First-principles data

* GaSb: DFT-PBEsol cell volume per atom 28.6 Å3/atom
* B2 MgAg [Pm-3m]: r2SCAN+rVV10 cell volume per atom 17.7 Å3/atom [experiment: volume 18.16 Å³/atom (diffraction)]
* Ca₂BiTaO₆ [Pmm2]: DFT-PBEsol cell volume per atom 16.4 Å3/atom
* B2 TiPd: SevenNet-0 (machine-learned potential) cell volume per atom 16.1 Å3/atom [experiment: volume 16.08 Å³/atom (diffraction)]
* MoPt [Pmma]: PET-OMAD-S (machine-learned potential) cell volume per atom 14.9 Å3/atom
* Cs2Cd2Cl3I3 [P-4m2]: PET-OMat-S (machine-learned potential) cell volume per atom 37.5 Å3/atom
* W₂V₂S₅Te₃ [Cm], +2.4% biaxial strain in the (100) plane: r2SCAN+rVV10 cell volume per atom 21.1 Å3/atom
* Cd2SSe [P4/mmm], -0.8% uniaxial strain along [001]: r2SCAN+D4 cell volume per atom 21.3 Å3/atom